When Ag5Zn4Al (P4/mmm, no. 123) is calculated with DFT (r2SCAN), the volume is 15.6 Å³ per atom.
We ran DFT (r2SCAN) on CuZn2InSe4 (Cm, no. 8) and found that its formation energy is -0.68 eV per atom.
We ran G₀W₀@r²SCAN on CaWO4 (calcium wolframate) (I41/a, no. 88) and found that its computed excess of the least direct gap over the band gap by G0W0, before the exciton is 0.00 eV.
When Ba3FeSbO7 (Cmcm, no. 63) is calculated with DFT (r2SCAN), the volume is 14.8 Å³ per atom.
We ran linear response in r²SCAN on AlTi4N3 (P63/mmc, no. 194) and found that its electron-phonon coupling λ in r2SCAN is 0.12.
When NiGeO2 (C2/m) is calculated with r²SCAN+U, the formation energy is -0.89 eV per atom.
When Ba3Sb2O6 (P-1) is calculated with DFT (r2SCAN), the bulk modulus is 45 GPa.
We ran DFT (r2SCAN) on Ag2AsSe3 (P-1, no. 2) and found that its density is 5.93 g/cm³, its energy above competing phases is 31 meV/atom and its cohesive energy is 2.81 eV/atom.
We ran r²SCAN+rVV10 on Fe3Ir8 (C2/m, no. 12) and found that its bulk modulus is 313 GPa.
We ran hybrid DFT (HSE06) on YPaO4 (I41/amd, no. 141) and found that its computed band gap is 4.49 eV.
When rhombohedral barium metatitanate is calculated with hybrid DFT (HSE06), the computed band gap is 3.96 eV. When BaTiO3 (P4mm) is measured, the band gap is 3.3 eV (n-type).
We ran AFQMC on cohesion (with the RPA's size correction) on cubic dimagnesium germanide and found that its cohesive energy by AFQMC is 2.74 eV per atom and its share of the cohesive energy that comes from correlation is 44 %.
We ran hybrid DFT (HSE06) on Cu4ZrSe4 (I-42m, no. 121) and found that its computed least direct gap is 2.54 eV and its computed band gap with spin-orbit coupling is 2.49 eV.
When MnAlB (C2/m, no. 12) is calculated with DFT (r2SCAN), the bulk modulus is 146 GPa.
When the (10-10) Fe3Al2Ge surface (P-3m1, no. 164) is calculated with DFT (r2SCAN), the surface energy is 1.70 J/m².
We ran diffusion Monte Carlo on cohesion (with LDA's fixed nodes) on ScBO3 (scandium orthoborate) (Cmcm, no. 63) and found that its cohesive energy by diffusion Monte Carlo is 6.92 eV per atom.
We ran r²SCAN+rVV10 on KMgAs (P4/nmm, no. 129) and found that its formation energy is -0.85 eV per atom.
When Fe2MnGa (Immm, no. 71) is calculated with DFT (r2SCAN), the computed band gap is 0.00 eV.
When Ag2ZnSiSe4 (I-4, no. 82) is calculated with DD-r²SCANH with spin-orbit coupling, the excess of the least direct gap over the band gap by DD-r2SCANH is 0.00 eV.
When BaSeF (Cmce, no. 64) is calculated with diffusion Monte Carlo on cohesion (with LDA's fixed nodes), the cohesive energy by diffusion Monte Carlo is 4.68 eV per atom.
We ran DFT (r2SCAN) on Ca4Al6O12S (I-43m, no. 217) and found that its shear modulus is 31 GPa and its Young's modulus is 85 GPa.
When the (210) pentlandite nonacobalt octasulfide surface is calculated with DFT (r2SCAN), the surface energy is 1.15 J/m².
When Co2MnSi (P4/mmm) is calculated with DFT (r2SCAN), the volume is 10.9 Å³ per atom. Experimentally, Co2MnSi (Fm-3m) has a volume of 11.09 Å³/atom (diffraction).
When the (211) surface of cubic perovskite BaMoO3 (Pm-3m) is calculated with DFT (r2SCAN), the surface energy is 1.37 J/m².